Computed values

formula & symmetry & case & lab value & theory & result \\
\hline
Zr2HfS6 & I4/mmm, #139 & at 6 GPa & - & r²SCAN & volume per atom 19.3 A^3/atom \\
CdSnO3 & R32, #155 & -1.5% (0001) biaxial strain & unstrained CdSnO3 (Pnma): band gap 3.0 eV (powder) & PBEsol & calculated E_gap 0.54 eV \\